{"formula": "alpha-tin monoxide", "experiment": "formation enthalpy = -285.8 kJ/mol, or -1.481 eV/atom (298 K, Barin thermochemical tables)", "xc": "r²SCAN+rVV10", "enthalpy of formation [eV atom⁻¹]": -1.5}
{"formula": "Ti₂SiGe", "sg": "Pmmm", "xc": "PBE", "enthalpy of formation [eV atom⁻¹]": -0.5}